Calculated properties

Formula & Space group & System & experiment & Theory & Result \\
\hline
Al12 Co1 Ni1 & P-1 & +1.2% uniaxial strain parallel to [001] & - & DFT-r2SCAN & lattice parameter along the a axis 5.316 Å; unit cell dimension b 5.465 Å; unit cell dimension c 8.218 Å; ρ_calc 3.471 g/cm^3; mean nearest-neighbour distance 2.527 Å; d_min(Al–first shell) 2.446 Å \\
V2MoTe6 & C2/m & -0.75% uniaxial strain along [100] & - & r2SCAN+D3(BJ) & lattice parameter along the a axis 17.04 Å; unit cell dimension b 3.552 Å; unit cell dimension c 8.001 Å; ρ_calc 7.124 g/cm^3; mean nearest-neighbour distance 2.621 Å; d_min(Te–first shell) 2.541 Å \\
C4H2N2Se4 & P21/c & at 4.5 GPa & - & rVV10 & lattice parameter along the a axis 4.087 Å; unit cell dimension b 11.56 Å; unit cell dimension c 6.987 Å; ρ_calc 4.070 g/cm^3; mean nearest-neighbour distance 1.424 Å; mean first-shell distance ⟨R⟩ for the Se site 1.869 Å \\
Ge3 O8 Sn1 & C2/m & +2% uniaxial strain parallel to [100] & - & DFT-r2SCAN & lattice parameter along the a axis 9.135 Å; unit cell dimension b 5.921 Å; unit cell dimension c 4.471 Å; ρ_calc 6.381 g/cm^3; mean nearest-neighbour distance 1.903 Å; d_min(Ge–first shell) 1.877 Å \\
As2 Na5 Rb1 & Immm & - & - & DFT-HSE06 & lattice parameter along the a axis 4.989 Å; unit cell dimension b 8.947 Å; unit cell dimension c 11.48 Å; ρ_calc 2.270 g/cm^3; mean nearest-neighbour distance 3.021 Å; d_min(Rb–first shell) 3.808 Å \\
CrPTe3 & C2/m & +1% biaxial strain in the (001) plane & - & rev-vdW-DF2 & lattice parameter along the a axis 6.931 Å; unit cell dimension b 11.84 Å; unit cell dimension c 7.033 Å; ρ_calc 5.677 g/cm^3; mean nearest-neighbour distance 2.578 Å; d_min(Cr–first shell) 2.719 Å \\
NbMoCu2Al4 & P-4m2 & - & - & DFT-r2SCAN & lattice parameter along the a axis 3.671 Å; unit cell dimension c 8.658 Å; ρ_calc 6.032 g/cm^3; mean nearest-neighbour distance 2.596 Å \\
Fe1 Ni4 Pd3 & I4/mmm & - & - & DFT-PBEsol & lattice parameter along the a axis 3.697 Å; unit cell dimension c 14.28 Å; ρ_calc 10.38 g/cm^3; mean nearest-neighbour distance 2.545 Å \\
Eu1 O6 Sr1 Ti2 & I-42m & biaxially strained by -0.75% in the (001) plane & - & DFT-PBEsol & lattice parameter along the a axis 5.415 Å; unit cell dimension c 7.885 Å; ρ_calc 6.195 g/cm^3; mean nearest-neighbour distance 2.066 Å; d_min(Eu–first shell) 2.492 Å; distance from europium to the furthest atom in its first coordination sphere 3.020 Å \\
Al1 Ga4 P5 & I-4m2 & at a pressure of 6 GPa & - & DFT-r2SCAN & lattice parameter along the a axis 3.784 Å; unit cell dimension c 26.71 Å; ρ_calc 4.002 g/cm^3; mean nearest-neighbour distance 2.315 Å; d_min(P–first shell) 2.314 Å; distance from phosphorus to the furthest atom in its first coordination sphere 2.319 Å \\
In1 Ir7 & Fm-3m & - & - & DFT-r2SCAN & lattice parameter along the a axis 7.799 Å; ρ_calc 20.45 g/cm^3; mean nearest-neighbour distance 2.757 Å \\
Al2SnSi3O11 & P1 & - & - & r2SCAN+D3(BJ) & lattice parameter along the a axis 5.233 Å; unit cell dimension b 5.261 Å; unit cell dimension c 9.404 Å; ρ_calc 3.203 g/cm^3; mean nearest-neighbour distance 1.663 Å \\
sanmartinite (zinc tungsten oxide) & - & biaxially strained by -1% in the (010) plane & ZnWO4 (P2/c): a = 4.699, b = 5.729, c = 4.937 Å (single crystal, 293 K, single-crystal X-ray diffraction, on the paper's own axes); unstrained ZnWO4 (wolframite, P2/c): density 7.872 g/cm³ (298 K, X-ray diffraction) & DFT-HSE06 & lattice parameter along the a axis 4.658 Å; unit cell dimension b 5.808 Å; unit cell dimension c 4.881 Å; ρ_calc 7.880 g/cm^3; mean nearest-neighbour distance 1.866 Å; d_min(O–first shell) 1.786 Å \\
hcp elemental ruthenium & P6₃/mmc & biaxially strained by -0.8% in the (0001) plane & unstrained Ru (hcp, P63/mmc): density 12.1 g/cm³; unstrained Ru (hexagonal close-packed, P63/mmc): a = 2.706 Å & DFT-r2SCAN & lattice parameter along the a axis 2.685 Å; unit cell dimension c 4.290 Å; ρ_calc 12.53 g/cm^3; mean nearest-neighbour distance 2.647 Å; d_min(Ru–first shell) 2.647 Å; distance from ruthenium to the furthest atom in its first coordination sphere 2.685 Å \\
Ca2IrGaO6 & C2/m & +1.5% biaxial strain in the (010) plane & - & DFT-r2SCAN & lattice parameter along the a axis 9.537 Å; unit cell dimension b 5.347 Å; unit cell dimension c 5.568 Å; ρ_calc 6.301 g/cm^3; mean nearest-neighbour distance 2.050 Å; d_min(Ir–first shell) 1.974 Å \\
Co2 Ir1 Nb1 & Amm2 & -2% uniaxial strain parallel to [010] & - & DFT-r2SCAN & lattice parameter along the a axis 4.243 Å; unit cell dimension b 5.239 Å; unit cell dimension c 9.228 Å; ρ_calc 13.05 g/cm^3; mean nearest-neighbour distance 2.544 Å; d_min(Co–first shell) 2.498 Å \\
sigma-Ta2Al & P42/mnm & - & a = 9.828, c = 5.232 Å (Nb2Al type), density 12.774 g/cm³ (X-ray) & DFT-r2SCAN & lattice parameter along the a axis 9.905 Å; unit cell dimension c 5.195 Å; ρ_calc 12.67 g/cm^3; mean nearest-neighbour distance 2.655 Å; d_min(Al–first shell) 2.680 Å; distance from aluminum to the furthest atom in its first coordination sphere 3.065 Å \\
Ag1 Bi2 F8 & C2/m & - & - & DFT-PBEsol & lattice parameter along the a axis 14.84 Å; unit cell dimension b 3.598 Å; unit cell dimension c 5.840 Å; ρ_calc 7.556 g/cm^3; mean nearest-neighbour distance 2.294 Å; β (conventional cell) 107.1 ° \\
Nb1 W1 & Cmme & - & - & DFT-r2SCAN & lattice parameter along the a axis 3.210 Å; unit cell dimension b 4.570 Å; unit cell dimension c 9.178 Å; ρ_calc 13.65 g/cm^3; mean nearest-neighbour distance 2.748 Å; shortest distance between tungsten and a neighbouring atom 2.704 Å \\
Hg4 Se1 Te4 Zn1 & R3m & +0.5% uniaxial strain parallel to [0001] & - & DFT-r2SCAN & lattice parameter along the a axis 4.526 Å; unit cell dimension c 55.84 Å; ρ_calc 7.329 g/cm^3; mean nearest-neighbour distance 2.740 Å; d_min(Hg–first shell) 2.672 Å; distance from mercury to the furthest atom in its first coordination sphere 2.847 Å \\
Hg3SeTe2 & I-4m2 & - & - & DFT-PBEsol & lattice parameter along the a axis 4.539 Å; unit cell dimension c 19.08 Å; ρ_calc 7.906 g/cm^3; mean nearest-neighbour distance 2.752 Å; d_min(Te–first shell) 2.812 Å; distance from tellurium to the furthest atom in its first coordination sphere 2.813 Å \\
Ca6 Cl6 O2 S1 & P-31m & - & - & r2SCAN+D3(BJ) & lattice parameter along the a axis 6.600 Å; unit cell dimension c 8.913 Å; ρ_calc 2.555 g/cm^3; mean nearest-neighbour distance 2.594 Å \\
O4 Pd1 Tc1 & P2₁/c & biaxially strained by +1.5% in the (001) plane & - & DFT-r2SCAN & lattice parameter along the a axis 5.647 Å; unit cell dimension b 4.613 Å; unit cell dimension c 5.550 Å; ρ_calc 6.697 g/cm^3; mean nearest-neighbour distance 1.922 Å; d_min(O–first shell) 1.889 Å \\
As3 Bi3 Nb4 Ta2 & Cm & biaxially strained by +1.5% in the (100) plane & - & DFT-r2SCAN & lattice parameter along the a axis 12.72 Å; unit cell dimension b 3.662 Å; unit cell dimension c 11.05 Å; ρ_calc 10.68 g/cm^3; mean nearest-neighbour distance 2.701 Å; d_min(Nb–first shell) 2.619 Å \\